{"compound": "RhO2", "space_group": "I41/amd", "method": "BLYP", "heat of formation [eV atom⁻¹]": -0.75, "experiment": "RhO2 (P42/mnm): formation enthalpy -0.8462 eV/atom (powder, 298.15 K, solid-state EMF cell)"}